At the hybrid DFT (HSE06) level, In₂ScYN₄ (P4mm) (under biaxial strain of -1% in the (001) plane) shows a cell parameter a of 3.293 angstrom, a c-axis length of 9.311 angstrom, a calculated density of 6.902 g/cm3, a mean NN distance of 2.273 angstrom, a shortest Y–neighbor distance in the first coordination shell of 2.331 angstrom and a longest Y bond length in the first coordination shell of 2.406 angstrom.
According to DFT (r2SCAN), 6H-SiC (P63mc) (+0.8% biaxial strain in the (0001) plane) has a cell parameter a of 3.102 angstrom, a c-axis length of 15.08 angstrom, a calculated density of 3.178 g/cm3, a mean NN distance of 1.891 angstrom, a shortest C–neighbor distance in the first coordination shell of 1.889 angstrom and a longest C bond length in the first coordination shell of 1.898 angstrom. Experimentally, unstrained SiC (6H, P63mc) has a = 3.081, c = 15.092 Å. Experimentally, unstrained SiC (α (6H), P63mc) has a density of 3.2 g/cm³.
According to hybrid DFT (HSE06), antifluorite Mg₂Si has a cell parameter a of 6.329 angstrom, a calculated density of 2.009 g/cm3, a mean NN distance of 2.741 angstrom, a shortest Si–neighbor distance in the first coordination shell of 2.741 angstrom and a longest Si bond length in the first coordination shell of 2.741 angstrom. In the lab, Mg2Si (Fm-3m) shows a = 6.351 Å (CaF2 type, 300 K) and a density of 1.94 g/cm³ (300 K).
According to DFT (r2SCAN), Au₂HPS₄ (P1) has a cell parameter a of 6.158 angstrom, a unit-cell edge length b of 6.171 angstrom, a c-axis length of 6.328 angstrom, a calculated density of 4.787 g/cm3, a mean NN distance of 1.944 angstrom and a shortest H–neighbor distance in the first coordination shell of 1.351 angstrom.
According to DFT (r2SCAN), Cd₂MgS₃ (P3̄m1) (under biaxial strain of +4.5% in the (0001) plane) has a cell parameter a of 3.971 angstrom, a c-axis length of 9.013 angstrom, a calculated density of 4.658 g/cm3, a mean NN distance of 2.728 angstrom, a shortest Mg–neighbor distance in the first coordination shell of 2.697 angstrom and a longest Mg bond length in the first coordination shell of 2.697 angstrom.
At the DFT (r2SCAN) level, ScPb2NbO6 (Amm2) shows a cell parameter a of 8.063 angstrom, a unit-cell edge length b of 5.840 angstrom, a c-axis length of 5.946 angstrom, a calculated density of 7.689 g/cm3 and a mean NN distance of 2.033 angstrom.
According to hybrid DFT (HSE06), ordered Cd₀.₂Zn₀.₈Se₀.₂Te₀.₈ (R3m) has a cell parameter a of 4.338 angstrom, a c-axis length of 53.39 angstrom, a calculated density of 5.514 g/cm3 and a mean NN distance of 2.624 angstrom.
At the DFT (r2SCAN) level, ordered PbSe₀.₂Te₀.₈ (R3̄m) shows a cell parameter a of 4.570 angstrom, a c-axis length of 55.93 angstrom, a calculated density of 8.002 g/cm3 and a mean NN distance of 3.217 angstrom.
At the hybrid DFT (HSE06) level, Be2SnGeAs4 (I-4) (+2% biaxial strain in the (001) plane) shows a cell parameter a of 5.610 angstrom, a c-axis length of 10.90 angstrom, a calculated density of 4.929 g/cm3, a mean NN distance of 2.344 angstrom, a shortest Sn–neighbor distance in the first coordination shell of 2.606 angstrom and a longest Sn bond length in the first coordination shell of 2.606 angstrom.
At the DFT (r2SCAN) level, VK₃O₄ (I4̄2m) (under biaxial strain of -1% in the (001) plane) shows a cell parameter a of 5.540 angstrom, a c-axis length of 10.42 angstrom, a calculated density of 2.412 g/cm3, a mean NN distance of 2.062 angstrom, a shortest O–neighbor distance in the first coordination shell of 1.720 angstrom and a longest O bond length in the first coordination shell of 1.720 angstrom. Experiment gives unstrained VK3O4 (I-42m) a = 5.93, c = 8.11 Å (diffraction).
At the DFT (r2SCAN) level, Al₂ZnTa (P4/mmm) shows a cell parameter a of 3.970 angstrom, a c-axis length of 3.869 angstrom, a calculated density of 8.179 g/cm3 and a mean NN distance of 2.771 angstrom.
At the DFT-PBEsol level, Si₅C₃Ge₂ (I4̄m2) (under biaxial strain of +1.6% in the (001) plane) shows a cell parameter a of 3.385 angstrom, a c-axis length of 24.47 angstrom, a calculated density of 3.811 g/cm3, a mean NN distance of 2.058 angstrom, a shortest C–neighbor distance in the first coordination shell of 1.957 angstrom and a longest C bond length in the first coordination shell of 1.966 angstrom.
At the DFT-PBEsol level, AlGa₂P₂As (P3̄m1) (6 GPa) shows a cell parameter a of 3.534 angstrom, a c-axis length of 8.943 angstrom, a calculated density of 5.206 g/cm3, a mean NN distance of 2.502 angstrom, a shortest Ga–neighbor distance in the first coordination shell of 2.476 angstrom and a longest Ga bond length in the first coordination shell of 2.618 angstrom.
At the DFT (r2SCAN) level, NiPtAl₄ (P2/m) shows a cell parameter a of 3.932 angstrom, a unit-cell edge length b of 3.921 angstrom, a c-axis length of 5.818 angstrom, a calculated density of 7.112 g/cm3, a mean NN distance of 2.594 angstrom and a mean interatomic distance between platinum and its 12 nearest neighbouring atoms of 2.658 angstrom.
At the DFT (r2SCAN) level, GaNi₂Pt (P4/mmm) shows a cell parameter a of 3.661 angstrom, a c-axis length of 3.728 angstrom, a calculated density of 12.70 g/cm3 and a mean NN distance of 2.589 angstrom.
According to DFT (r2SCAN), SnSi₂ (P3m1) (under biaxial strain of +1.2% in the (0001) plane) has a cell parameter a of 4.165 angstrom, a c-axis length of 10.06 angstrom, a calculated density of 3.843 g/cm3, a mean NN distance of 2.485 angstrom, a shortest Sn–neighbor distance in the first coordination shell of 2.570 angstrom and a longest Sn bond length in the first coordination shell of 2.611 angstrom.